| Formula | Symmetry | Case | experimental value | Method | Remark | Result |
|---|---|---|---|---|---|---|
| ScNb3C2P2 | P3m1 | -0.5% uniaxial strain along [1-100] | - | PBEsol+DMFT | - | calculated Eg 0.0 eV |
| MgGeO3 | R3 | - | MgGeO3 (Pbca): optical gap 5.68 eV (polycrystal, 295 K, diffuse reflectance) | DFT (PBEsol) | - | calculated minimum direct energy gap 2.769 eV |
| ZrPtS3Se | Pm | - | - | HLE16 | - | E_onset (α = 10 μm⁻¹) 1.468 eV; reflectance (589 nm) 42.21 %; 589 nm refractive index 3.887; Im(ñ) at 589 nm 1.738; 193 nm refractive index 1.404; Im(ñ) at 193 nm 1.290 |
| KTlBr2 | R-3m | - | - | SOGGA11-X | - | C33 24.74 GPa; C44 12.33 GPa; νH 0.316; longitudinal sound speed in the polycrystalline material 2.511 km s⁻¹; isotropic aggregate VS 1.302 km s⁻¹; θD from elastic constants 129.3 K |
| Mo2AlN | P63/mmc | on the lattice of Mo2CrN | - | DFT (PBEsol) | - | near-Fermi-level density of states (DOS, window half-width ≈ 0.2 eV) 0.900 states/eV per atom |
| lithium indium gallium selenide (LiInGa4Se8) | P-42m | - | - | DFT (PBEsol) | - | volumetric mass density 4.951 g/cm^3; average nearest-neighbor distance 2.447 Å; lattice parameter a 5.465 Å; c-axis length 11.59 Å; ⟨d⟩ from the Li site to its 4 NNs 2.527 Å |
| Mn-Al-Sn compound MnAlSn | P4/nmm | spins up-up-down-down | - | GAM | doubtful | energy relative to the ferromagnetically initialized state 75.52 meV per Mn atom |
| CsRbK2Pt2Te4 | C2 | +0.5% biaxial strain in the (010) plane | - | HSE06 hybrid DFT | - | maximum first-shell bond length around platinum 2.661 Å; strain perpendicular to the (010) plane -0.252 % |
| V-W compound V4W | R-3m | at 3 GPa | - | r2SCAN meta-GGA | - | lattice parameter a 4.259 Å; c-axis length 13.02 Å; volumetric mass density 9.437 g/cm^3; average nearest-neighbor distance 2.578 Å; smallest first-neighbour distance of vanadium 2.574 Å; maximum first-shell bond length around vanadium 3.028 Å |
| barium gallium oxide (Ba3GaO) | Pm-3m | - | - | WC | without LO-TO splitting | highest phonon wavenumber at q = 0 (without LO–TO splitting) 183 cm⁻¹ |
| Ca-Au-Mg compound Ca5Au4Mg | P4/mmm | +2.4% uniaxial strain along [001] | - | SOGGA | - | atomic volume 24 Å³ per atom |
| copper mercury tin telluride (Cu2HgSnTe4) | I-4 | - | - | PET-MAD-S 1.6 (machine-learned potential) | - | C44 25.06 GPa; νH 0.337; longitudinal sound speed in the polycrystalline material 3.264 km s⁻¹; isotropic aggregate VS 1.617 km s⁻¹; θD from elastic constants 173.2 K |
| Mo-Co-Ga compound MoCo4Ga3 | P4/mmm | - | - | DFT (PBEsol) | - | bulk elastic modulus 221 GPa |
| Pb3Zn3S2Se4 | Cm | - | - | r2SCAN meta-GGA | - | lattice parameter a 15.74 Å; unit cell dimension b 4.085 Å; c-axis length 10.66 Å; volumetric mass density 5.802 g/cm^3; average nearest-neighbor distance 2.505 Å; β (conventional cell) 90.62 degrees |
| C6H4S4 | P21/c | at 4.5 GPa | C6H4S4 (P21/c) at ambient pressure: volume 13.96 Å³/atom (150 K, diffraction) | PET-MAD-S 1.6+D3(BJ) (machine-learned potential) | - | atomic volume 11 Å³ per atom |
| zirconium silicide (Zr5Si4) | R-3m | +2.25% biaxial strain in the (0001) plane | unstrained Zr5Si4 (P41212): density 5.682 g/cm³ (X-ray) | r2SCAN meta-GGA | - | lattice parameter a 4.050 Å; c-axis length 38.98 Å; volumetric mass density 5.114 g/cm^3; average nearest-neighbor distance 2.673 Å; smallest first-neighbour distance of silicon 2.615 Å; maximum first-shell bond length around silicon 2.778 Å |
| Ba3NiRu2Ir3As6 | F222 | +2.4% biaxial strain in the (100) plane | - | HSE06 hybrid DFT | - | atomic volume 22 Å³ per atom |
| iron silicide (Fe5Si) | P-62m | +1% biaxial strain in the (0001) plane | - | r2SCAN meta-GGA | - | calculated Eg 0.0 eV |
| magnesium copper titanium sulfide (MgCu2TiS4) | I-4 | - | - | HSE06 hybrid DFT | doubtful | orientationally averaged effective hole mass (harmonic average) 1.239 m₀ |
| Pt5SSe4Te5 | P3m1 | +1% biaxial strain in the (0001) plane, other dimensions held | - | r²SCAN+D3(BJ) | - | near-Fermi-level density of states (DOS, window half-width ≈ 0.4 eV) 0.343 states/eV per atom; energy relative to the unstrained structure 3.115 meV atom⁻¹; average in-plane stress (tensile positive) 2.250 GPa |
| ZnGaSiN3 | Cc | - | - | MS2 | doubtful: it includes the strain energy of another functional's geometry | heat of formation -0.6 eV atom⁻¹ |
| B-type Y2O3 | - | at 5 GPa | Y2O3 (Ia-3) at ambient pressure: volume 14.89 Å³/atom (diffraction) | r2SCAN meta-GGA | - | atomic volume 13 Å³ per atom |
| Nb2Sn3S10 | C2/m | - | - | HISS | - | calculated Eg 0.6 eV |
| CsH2PO4 | Fdd2 | - | - | HSE06 hybrid DFT | - | calculated minimum direct energy gap 6.952 eV |
| beryllium mercury zinc selenide (Be2HgZn2Se5) | R3m | +0.75% uniaxial strain along [11-20] | - | r2SCAN meta-GGA | - | atomic volume 22 Å³ per atom |
| C10H18Br2N4S2Sn | P-1 | - | - | r²SCAN+D3(BJ) | doubtful | conduction-band effective mass 2.65 m₀ |
| InAl4PSb4 | R3m | - | - | r2SCAN meta-GGA | doubtful: the gap is so narrow that the bands may be crossed or inverted | calculated Eg 0.1 eV |
| Bi2Sb2Te3 | R-3m | - | - | DFT-LDA | - | C44 37.46 GPa; νH 0.262; longitudinal sound speed in the polycrystalline material 3.159 km s⁻¹; isotropic aggregate VS 1.793 km s⁻¹; θD from elastic constants 186.9 K |
| tantalum boride (Ta3B2) | P4/mbm | -1.5% biaxial strain in the (110) plane | - | r2SCAN meta-GGA | - | atomic volume 12 Å³ per atom |
| Mg-Ti-Fe compound MgTiFe4 | F-43m | +0.5% uniaxial strain along [111] | - | DFT (PBEsol) | doubtful | lattice parameter a 6.678 Å; volumetric mass density 6.590 g/cm^3; average nearest-neighbor distance 2.490 Å; smallest first-neighbour distance of magnesium 2.763 Å; maximum first-shell bond length around magnesium 2.901 Å; mean transverse strain ε_trans -0.120 % |
| Ga7P2Bi2Sb3 | R3m | - | - | PET-OMat-S (machine-learned potential) | - | wavenumber of the lowest-lying optical phonon at the Brillouin zone centre (negative if imaginary) 23.34 cm⁻¹ |
| MoZrCSi | R3m | at 3 GPa | - | DFT (PBEsol) | - | near-Fermi-level density of states (DOS, window half-width ≈ 0.2 eV) 0.434 states/eV per atom; Fermi velocity averaged over the Fermi surface 3.308 10⁵ m/s |